First-principles data

At the DFT-PBEsol level, Y2La2O4TeSe in Amm2 (-1% biaxial strain in the (001) plane) shows a lowest zone-centre optic mode frequency (negative when imaginary) of 67.95 cm-1, a mean electronic dielectric constant ε∞ of 6.763 and a static refractive index n(0) averaged over directions of 2.601.
At the DFT-PBEsol level, K2TeO4 (potassium tellurate) in I4/mmm shows an average electron effective mass of 0.64 m_e.
At the optB88-vdW level, ZrInCuSe3 in P2_1/m (remark: doubtful: the gap is so narrow that the bands may be inverted) shows a hole effective mass (harmonic mean over directions) of 0.418 m_e.
According to DFT-r2SCAN, SnTi2Sr3O9 in P-3m1 has a static dielectric constant ε0 of 91.1.
At the DFT (LDA) level, 2H-NbSe2 in P63/mmc (+3% shear strain between [1-100] and [0001]) shows a D(E) averaged from about 0.2 eV below to about 0.2 eV above EF of 0.934 states/eV per atom, an E_strained − E_unstrained of 0.221 meV atom⁻¹ and a τ of 0.088 GPa.
At the DFT-r2SCAN level, cubic tetranickel nitride (-1.2% biaxial strain in the (001) plane) (remark: doubtful: the cells may be in different spin or electronic states, so their differences needn't come from the stated change) shows a D(E) averaged from about 0.2 eV below to about 0.2 eV above EF of 1.360 states/eV per atom, a spin polarization around the Fermi energy of -64.20 %, a largest on-site spin moment of 0.781 μB, an E_strained − E_unstrained of 4.081 meV atom⁻¹ and an avg. in-plane stress (+ = tension) of -5.602 GPa.
According to DFT-HSE06, Sn4Te5 in I4/m has a mean atomic volume of 32.6 A^3/atom.
According to DFT-HSE06, Ga2Rh3Ca in P6/mmm has a calculated band-gap energy of 0.00 eV.
According to PET-OMat-S (machine-learned potential), La2NiGaC in P4/mmm has an E_f of -0.34 eV per atom.
At the DFT-PBEsol level, CaMgO2 (calcium magnesium oxide) in P4/nmm shows a lowest zone-centre optic mode frequency (negative when imaginary) of -120.6 cm-1, a mean electronic dielectric constant ε∞ of 3.674, a static refractive index n(0) averaged over directions of 1.917 and a birefringence (ne − no) of 0.087.
At the PET-MAD-S 1.6+D3(BJ) (machine-learned potential) level, Rb4ClBr3 in Pm-3m (+2.4% uniaxial strain along [110], other dimensions held) shows an E_strained − E_unstrained of 1.695 meV atom⁻¹ and a σ (uniaxial, tension positive) of 0.564 GPa.
According to PET-OMat-S (machine-learned potential), Ca3Mg2Cu2As4 in P-3m1 has a lowest zone-centre optic mode frequency (negative when imaginary) of 58.99 cm-1, an average lattice thermal conductivity at 300 K of 3.500 W m-1 K-1, a phonon thermal conductivity perpendicular to the c-axis at 300 K of 4.139 W m-1 K-1, a κL along the c axis at 300 K of 2.222 W m-1 K-1 and a Tr(κL)/3 at 300 K with zero isotopic mass variance of 3.528 W m-1 K-1.
At the DFT-PBEsol level, Al2MgGeO6 in R3 shows a mean atomic volume of 9.1 A^3/atom.
At the DFT-r2SCAN level, GeO2 (germanium dioxide) in Pa-3 shows a bulk modulus K of 282 GPa. As measured, GeO2 (amorphous) has a bulk modulus of 23 GPa.
According to vdW-DF-cx, AlInSc2 in P4/mmm has a D(E) averaged from about 0.4 eV below to about 0.4 eV above EF of 0.836 states/eV per atom.
At the DFT-r2SCAN level, GaZn3 in I4/mmm shows a mean atomic volume of 15.1 A^3/atom.
According to DFT (LDA), HgSn2Pb2Se5 in Cm has an average electron effective mass of 0.21 m_e.
At the DFT-HSE06 level, α-gallium nitride (+3% shear strain between [0001] and [1-100]) shows a calculated band-gap energy of 3.12 eV. In experiments on unstrained GaN (wurtzite, P63mc), the band gap is 3.5 eV.
According to DFT-PBEsol, Ni5Nb in F-43m has a mean atomic volume of 11.5 A^3/atom.
According to PET-OMat-S (machine-learned potential), SnHg4S4Te in R3m has a lowest zone-centre optic mode frequency (negative when imaginary) of -95.80 cm-1.
According to r2SCAN+D3(BJ), HfSn2S5Se in Cm (-1.5% uniaxial strain along [001]) has a lowest zone-centre optic mode frequency (negative when imaginary) of 37.60 cm-1.
At the PET-OMat-S (machine-learned potential) level, CeCuGe in P63/mmc (-1.6% biaxial strain in the (0001) plane) (remark: without LO-TO splitting) shows a maximum zone-center phonon frequency (no LO-TO splitting) of 241 cm-1.
At the AM05 level, GaAl3PAs3 in Pmm2 shows a calculated band-gap energy of 1.31 eV.
According to WC, GaHgPdBa in R3m has a lowest zone-centre optic mode frequency (negative when imaginary) of 71.82 cm-1.